Calculated properties

crystal	symmetry	system	functional	remark	result	expt.
tetragonal rubidium niobate	P4mm	-	PET-OMAD-S (machine-learned potential)	doubtful: the cells may differ in a second way, such as a distortion that only some of them made, so their differences needn't come from the stated change	volume 16.0 Å³/atom	RbNbO3 (P-1): volume = 17.24 Å³/atom (diffraction)
rhombohedral Cd2STe	R3m	at a pressure of 0.5 GPa	PBEsol	doubtful: the gap is so narrow that the bands may be crossed or inverted	theoretical smallest direct gap 0.019 eV	-